Task: estimate the r2SCAN+rVV10 result for MgSn(OH)6 (R3).
Answer: magnetic moment 0.00 Bohr magnetons per atom

Q: What does r²SCAN give for spinel cadmium thiochromite?
A: The heat of formation is -1.01 eV per atom.

Task: estimate the r²SCAN result for LaCuZn (P63/mmc) (NSP calculation).
Answer: heat of formation -0.28 eV per atom

Q: What does r2SCAN+rVV10 give for ordered TlI0.5Br0.5 (P4/mmm)?
A: The heat of formation is -0.83 eV per atom.

In the lab, VO(OH) (montroseite, Pnma) shows a density of 4 g/cm³.
Q: What does r2SCAN+rVV10 give for VO(OH) (Cmc21)?
A: The crystal density is 3.85 g cm⁻³, the decomposition energy ΔEd (compound minus competing phases) is 33 meV atom⁻¹ and the E_coh is 5.32 eV per atom.

Task: estimate the HSE06 result for Cs2RbAuF6 (I4/mmm).
Answer: theoretical band gap Eg 3.04 eV

Task: estimate the r²SCAN result for Co2Rh4ZnGa (R-3m).
Answer: crystal density 10.56 g cm⁻³, decomposition energy ΔEd (compound minus competing phases) 73 meV atom⁻¹, E_coh 4.71 eV per atom and DOS(EF) 1.06 per eV per atom

Q: What does G0W0@r2SCAN, before the exciton give for NaAlS2 (I-42d)?
A: The theoretical QP gap Eg (G₀W₀, no e–h interaction) is 5.74 eV.

Q: What does r2SCAN+rVV10 give for Ba2BiAt (Fd-3m)?
A: The heat of formation is -1.49 eV per atom.

Task: estimate the r²SCAN result for cubic cesium strontium chloride (Pm-3m) (NSP calculation).
Answer: shear elastic modulus 12 GPa and elastic modulus (E) 30 GPa

Q: What does r²SCAN give for MoCoSi (Cmcm)?
A: The heat of formation is -0.42 eV per atom.

Task: estimate the r2SCAN+rVV10 result for Bi2VO5 (I4mm).
Answer: crystal density 8.26 g cm⁻³, decomposition energy ΔEd (compound minus competing phases) 81 meV atom⁻¹ and E_coh 4.87 eV per atom

Q: What does PBE give for GdNi3 (R-3m)?
A: The heat of formation is -0.39 eV per atom.

Task: estimate the HSEsol result for K2NaInP2 (Ibam).
Answer: magnetic moment 0.00 Bohr magnetons per atom

Q: What does PBE give for HfPt3 (P63/mmc)?
A: The cell volume per atom is 16.4 Å³ per atom.

Task: estimate the derived from a Pourbaix diagram (r2SCAN, with tabulated energies of ions and oxides) result for quadruple perovskite CeCu3Mn4O12.
Answer: worst-case Pourbaix instability ΔG_pbx normalised per manganese atom (pH = 14, E = 0.6 to 1.5 V) 0.90 eV

Task: estimate the r²SCAN result for GdRu6SnC2 (Fm-3m).
Answer: cell volume per atom 13.8 Å³ per atom

Q: What does r²SCAN give for KNaCdTe2 (I-4m2)?
A: The theoretical band gap Eg is 1.49 eV.

Task: estimate the r2SCAN with independent particles and HSE06's gap, where absorption reaches 1 per μm result for EuSiF6 (R-3m) (gap: HSE06, wavelength: 589, thickness: 500).
Answer: absorption onset (α = 1 μm⁻¹) 5.66 eV

Q: What does r2SCAN+rVV10 give for ReTeCl (P-1)?
A: The cell volume per atom is 25.7 Å³ per atom.

Task: estimate the r²SCAN result for ZrFe4Al8 (I4/mmm).
Answer: cell volume per atom 14.1 Å³ per atom

In the lab, UO3 (Pm-3m) shows a volume of 17.82 Å³/atom (diffraction).
Q: What does r²SCAN give for alpha-uranyl oxide (P-3m1)?
A: The cell volume per atom is 12.8 Å³ per atom.

Q: What does r²SCAN give for Li3Fe6Ge4 (P6/mmm)?
A: The crystal density is 5.90 g cm⁻³, the decomposition energy ΔEd (compound minus competing phases) is 110 meV atom⁻¹, the E_coh is 3.78 eV per atom and the DOS(EF) is 0.23 per eV per atom.

Q: What does HSEsol give for ThNH (P63/mmc)?
A: The magnetic moment is 0.00 Bohr magnetons per atom.